DFT results

tetragonal HgCu$_2$I$_4$
functional: DFT (PBEsol)
volume: 31.8 Å3/atom
lab value: volume 32.45 Å³/atom (diffraction)

Sn$_2$Ni$_2$ZrHf (space group R3m, no. 160), [0001] axis strained uniaxially by +1%
functional: PET-MAD-S 1.6+D3(BJ) (machine-learned potential)
energy relative to the unstrained structure: 0.955 meV atom⁻¹
σ (uniaxial, tension positive): 1.650 GPa

rocksalt PbSe
functional: GW (G0W0@LDA)
theoretical direct gap E$_g$,dir: 0.435 eV
lab value: smallest direct gap 0.29 eV (rocksalt, 300 K, direct)

monoclinic NaOH, -3% [100] uniaxial strain, lateral dimensions fixed
functional: r2SCAN+D3(BJ)
theoretical direct gap E$_g$,dir: 3.576 eV

MoW$_2$S$_9$ (space group Cmmm, no. 65), P = 2 GPa
functional: r2SCAN meta-GGA
near-Fermi-level density of states (DOS, window half-width ≈ 0.4 eV): 0.545 states/eV per atom

NiBaF$_4$ (space group Cmc2$_1$, no. 36)
functional: PBE+U
volume: 15.1 Å3/atom
lab value: volume 14.59 Å³/atom (296 K, diffraction)

Ru$_2$SiO (space group P$\bar{6}$m2, no. 187)
functional: DFT (PBEsol)
formation enthalpy: -0.25 eV/atom

LiAu (space group Pm$\bar{3}$m, no. 221), lattice parameters set to PdLi values
functional: optB86b-vdW
remark: doubtful
average v$_F$: 8.899 10⁵ m/s